formula	space group	case	expt.	functional	remark	result
K2Cu2ZrS4 (potassium copper zirconium sulfide)	C2/m	-	-	r2SCAN	-	cell volume per atom 20.7 Å^3/atom
ditungsten nitride (W2N)	P63/mmc	(0001) facet	-	r2SCAN	-	workfunction 5.73 eV
Zr3N2 (zirconium nitride)	R-3c	isolated V solute atom	-	r2SCAN	-	V solution energy E_sol 1.20 eV; solution energy of V at the solubility limit 1.20 eV; misfit volume of V -7.0 Å3
stannite CuZn2InSe4	-	-	-	r2SCAN	-	modulus of rigidity 27 GPa; modulus of elasticity in tension 70 GPa
yellow-phase RbSnI3	Pnma	-	-	HSE06	-	computed E_gap 2.58 eV
HfNb4Sb4 (hafnium niobium antimonide)	I4/m	(110) facet	-	PBEsol	-	workfunction 4.24 eV
ZnZr4N3 (zinc zirconium nitride)	P63/mmc	(10-12) facet	-	r2SCAN	-	workfunction 3.02 eV
LaCoGeN	P4/nmm	-	-	r2SCAN	-	D_calc 7.44 g/cm3; energy above the convex hull of competing phases -41 meV per atom; cohesive energy Ec 5.18 eV per atom; total density of states (TDOS) at EF 0.42 per eV per atom
CrV2O5	C2/c	-	-	HSE06	-	formation energy -2.58 eV per atom
Ag7PS6	P213	-	-	r2SCAN	no self-trapped carrier was found	stabilisation energy of the self-trapped hole relative to the delocalised hole 0.00 eV
Cr3Te4 (chromium telluride)	C2/m	-	-	r2SCAN	-	formation energy -0.46 eV per atom
Cu4SiP8	I41/a	-	-	derived from HSE06, and from the study of doping limits (r2SCAN, against HSE06's band edges)	-	energy difference between the n-type and p-type doping limits 1.28 eV
GaAl(PO4)2	P3221	-	-	a learned potential, on slabs that it relaxed and DFT didn't	-	area-weighted surface energy of the Wulff shape (MLIP-relaxed slabs, no DFT relaxation) 1.02 J/m²; fractional contribution of the dominant facet family to the Wulff surface area, using MLFF-relaxed rather than DFT-relaxed slabs 92 %; flatness of the equilibrium crystal shape from slabs relaxed with a machine-learning potential rather than DFT 1.08; equilibrium morphology elongation (slabs optimised with an ML potential, not with DFT) 1; sphericity of the equilibrium crystal shape from slabs relaxed with a machine-learning potential rather than DFT 0.84
LaCO	C2/m	-	-	a search for surface states (r2SCAN)	may differ on a face or cut of like energy	computed band gap narrowing due to unoccupied surface states 0.05 eV; computed band gap narrowing due to occupied surface states 0.13 eV; computed energy range of the band gap covered by surface states 0.18 eV
neodymium orthoantimonate (NdSbO4)	P21/c	-	-	r2SCAN	-	formation energy -2.56 eV per atom
Sr4PtO6 (strontium platinum oxide)	R-3c	(11-20) facet	-	r2SCAN	-	γ_surf 0.92 J/m²
CsPrHgTe3 (cesium praseodymium mercury telluride)	Cmcm	-	-	r2SCAN+rVV10	-	modulus of rigidity 13 GPa; modulus of elasticity in tension 32 GPa
Y2P4O13	C2/c	-	-	r2SCAN+rVV10	-	modulus of rigidity 49 GPa; modulus of elasticity in tension 119 GPa
ilmenite-type MgSnO3	R-3	face: (0 0 1), atoms: as cut	-	a search for surface states (r2SCAN)	-	computed energy range of the band gap covered by surface states 1.38 eV; computed band gap narrowing due to occupied surface states 0.13 eV; computed band gap narrowing due to unoccupied surface states 1.25 eV
Mn3Fe2Si3 (manganese iron silicide)	P63/mcm	-	-	r2SCAN	-	total magnetic moment per atom 1.61 μB per atom
Ag-Ga compound Ag7Ga	P4/mmm	-	-	r2SCAN	-	cell volume per atom 17.1 Å^3/atom
Nb4GaGeC2	P-6m2	(20-21) surface	-	r2SCAN	-	γ_surf 2.10 J/m²
Ag-Zn-Ga compound Ag8Zn2Ga	C2/m	-	-	r2SCAN	-	D_calc 9.68 g/cm3; energy above the convex hull of competing phases 23 meV per atom; cohesive energy Ec 2.61 eV per atom; total density of states (TDOS) at EF 0.26 per eV per atom
Rh-Cu compound RhCu3	I4/mmm	-	-	r2SCAN	-	D_calc 10.00 g/cm3; energy above the convex hull of competing phases 40 meV per atom; total density of states (TDOS) at EF 0.51 per eV per atom
Sb2TeO6	C2/c	-	-	HSE06	-	computed lowest direct bandgap 2.96 eV; computed electronic band gap Eg with SOC included 2.96 eV; D_calc 5.00 g/cm3; energy above the convex hull of competing phases 263 meV per atom
Mn-Co-Ga compound MnCoGa	I4mm	-	-	r2SCAN	-	site magnetic moment (max.) 3.54 μ_B; magnetisation μ0M 1.52 T; abs(P(EF)) 100 %; energy advantage of parallel spin alignment over the best alternative arrangement 53 meV per magnetic atom
Cs2LiSbBr6	Fm-3m	-	-	derived from HSE06, and from the study of self-trapping (r2SCAN+rVV10, with the carrier's self-interaction removed), with any spin-orbit correction	-	computed separation of the self-trapped hole level from the CBM (any SOC correction included in the gap) 1.65 eV
hexagonal close-packed yttrium	-	-	volume = 33.01 Å³/atom (diffraction)	r2SCAN	-	cell volume per atom 33.8 Å^3/atom
As2TeSe6	C2/m	-	-	r2SCAN+rVV10	-	K0 38 GPa
Mn-Pd compound MnPd4	I4/m	-	-	r2SCAN	-	modulus of rigidity 53 GPa; modulus of elasticity in tension 144 GPa
ordered Ba0.2Sr0.8O	C2/m	-	-	r2SCAN+rVV10	-	modulus of rigidity 54 GPa; modulus of elasticity in tension 136 GPa
ScZrMnCo3	R3m	(10-11) surface	-	r2SCAN	-	γ_surf 2.19 J/m²